{"compound": "BaSnO3", "space_group": "R-3", "system": "at 10 GPa", "method": "mBEEF", "volume per atom [Å^3/atom]": 15.0, "lab value": "BaSnO3 (Pm-3m) at ambient pressure: volume = 13.87 Å³/atom (diffraction)"}
{"compound": "TiTa3", "space_group": "Fm-3m", "method": "DFT-LDA", "volume per atom [Å^3/atom]": 16.8}
{"compound": "Ca4Ag3Ge", "space_group": "R-3m", "system": "at 4.5 GPa", "method": "PET-MAD-S 1.6 (machine-learned potential)", "volume per atom [Å^3/atom]": 22.4}
{"compound": "Y2HfIr3", "space_group": "P4/mmm", "method": "PET-MAD-S 1.6 (machine-learned potential)", "volume per atom [Å^3/atom]": 19.2}
{"compound": "Ru2AgCu3", "space_group": "Amm2", "system": "+3% uniaxial strain along [001]", "method": "PET-OMat-S (machine-learned potential)", "volume per atom [Å^3/atom]": 13.9}
{"compound": "PbSn4O9", "space_group": "C2", "method": "r2SCAN meta-GGA", "volume per atom [Å^3/atom]": 15.7}
{"compound": "Zr3PtNiZnAl3", "space_group": "P-6", "method": "HISS", "volume per atom [Å^3/atom]": 16.9}
{"compound": "Sr3Mg2Ag2Bi4", "space_group": "P-3m1", "method": "DFT (PBEsol)", "volume per atom [Å^3/atom]": 30.2}
{"compound": "Ti2RuRh5", "space_group": "I4/mmm", "method": "r2SCAN meta-GGA", "volume per atom [Å^3/atom]": 14.0}
{"compound": "PtCu", "space_group": "Cmmm", "method": "MEAM (force field)", "volume per atom [Å^3/atom]": 13.6}
{"compound": "Co7AgNi2", "space_group": "P3m1", "method": "DFT (PBEsol)", "volume per atom [Å^3/atom]": 11.1}
{"compound": "LaH2Br", "space_group": "R-3m", "method": "PET-OMAD-S+D3(BJ) (machine-learned potential)", "volume per atom [Å^3/atom]": 17.1}